DFT results

formula & space group & case & theory & remark & result & experimental value \\
\hline
Li₄HgGeO₄ & No. 12 & pressure: 3 GPa & PBEsol & - & longest center-to-vertex distance in the Hg coordination polyhedron 1.999 Å; volumetric strain -3.886 % & - \\
RbMgBO3 & P63/mmc & - & PBE0@PBE & - & calculated E$_{gap}$ 6.9 eV & - \\
CdZnSe2 & R3m & - & Stillinger-Weber (force field) & - & Hill shear modulus 30.04 GPa; Hill Young's modulus E$_{H}$ 77.27 GPa; total energy with respect to the P$\bar{4}$m2 structure 5.67 meV per atom & - \\
w-BN & - & uniaxial strain ∥ [0001]: +3% & PBEsol & - & cell parameter a 2.539 Å; cell parameter along the c axis 4.331 Å; volumetric mass density 3.409 g/cc; average nearest-neighbor distance 1.562 Å; minimum distance from N to its nearest neighbors 1.562 Å; longest center-to-vertex distance in the N coordination polyhedron 1.624 Å & unstrained BN (w-BN, wurtzite-like, P63mc): density 3.49 g/cm³; unstrained BN (wurtzite, P63mc): a = 2.553, c = 4.228 Å (XRD) \\
Ce2LaO3 & P-3m1 & - & SevenNet-0 (machine-learned potential) & - & bulk modulus 135 GPa & - \\
Ruddlesden-Popper Ba$_{2}$ZrS$_{4}$ & - & (001)-plane biaxial strain: -0.5% & LDA & without LO-TO splitting & highest-frequency Γ mode without LO–TO splitting 402 cm^-1 & - \\
pyrochlore Er$_{2}$V$_{2}$O$_{7}$ & - & - & PBE+U & - & cell parameter a 10.06 Å & a = 9.992 Å (X-ray diffraction) \\
Ge$_{8}$Si$_{7}$C & Cm, No. 8 & at 2 GPa & PBEsol & - & electronic density of states near the Fermi level (within about 0.4 eV) 0.081 states/eV per atom & - \\